{"compound": "hexagonal LaCu2In3", "space_group": "P6/mmm, No. 191", "method": "HSE06", "density of states N(E) averaged over approximately E_F ± 0.2 eV [states/eV per atom]": 0.300, "modulus of rigidity (Hill average) [GPa]": 40.64, "modulus of elasticity (Hill average) [GPa]": 102.8, "elastic modulus C11 [GPa]": 118.6, "elastic modulus C12 [GPa]": 49.44, "elastic modulus C13 [GPa]": 48.95}
{"compound": "Ni2Al", "space_group": "I4/mcm", "system": "at 8 GPa", "method": "LDA", "density of states N(E) averaged over approximately E_F ± 0.2 eV [states/eV per atom]": 0.566}
{"compound": "Zr2AuAs4", "space_group": "P-4m2", "method": "PBEsol", "density of states N(E) averaged over approximately E_F ± 0.2 eV [states/eV per atom]": 0.254, "modulus of rigidity (Hill average) [GPa]": 53.17, "modulus of elasticity (Hill average) [GPa]": 139.1, "elastic modulus C11 [GPa]": 187.6, "elastic modulus C12 [GPa]": 98.40, "elastic modulus C13 [GPa]": 89.01}
{"compound": "Al", "space_group": "Fm-3m", "system": "-2.4% uniaxial strain along [111]", "method": "OFR2", "density of states N(E) averaged over approximately E_F ± 0.2 eV [states/eV per atom]": 0.368, "average v_F [10⁵ m/s]": 14.69, "Drude plasma energy ħω_p averaged over directions [eV]": 12.21, "ħω_p,ab [eV]": 12.37, "c-axis Drude plasma frequency [eV]": 11.89, "orientation-averaged ρλ product [10⁻¹⁶ Ω m²]": 5.191, "lab value": "unstrained Al (Fm-3m): plasma energy 14.76 eV (Drude fit to measurements, epsilon infinity taken as 1), plasma energy 12.3 eV (Drude fit to optical data), plasma energy 14.9 eV, product of resistivity and mean free path 7.6 10⁻¹⁶ Ω m² (single crystal, by Fuchs' model, residual resistivity against thickness)"}
{"compound": "tetragonal TaNi6Ga", "space_group": "P4/mmm, No. 123", "method": "LAK", "density of states N(E) averaged over approximately E_F ± 0.2 eV [states/eV per atom]": 0.262}
{"compound": "tetragonal CaYIr2", "space_group": "P4/mmm, No. 123", "method": "PBEsol", "density of states N(E) averaged over approximately E_F ± 0.2 eV [states/eV per atom]": 0.484, "modulus of rigidity (Hill average) [GPa]": 41.08, "modulus of elasticity (Hill average) [GPa]": 109.7, "elastic modulus C11 [GPa]": 150.2, "elastic modulus C12 [GPa]": 93.45, "elastic modulus C13 [GPa]": 95.76}
{"compound": "RuGa2Al6", "space_group": "P-62m", "method": "r²SCAN", "density of states N(E) averaged over approximately E_F ± 0.2 eV [states/eV per atom]": 0.244}
{"compound": "tetragonal LaCuNiGe2", "space_group": "I-4m2, No. 119", "method": "MVS", "density of states N(E) averaged over approximately E_F ± 0.2 eV [states/eV per atom]": 0.443}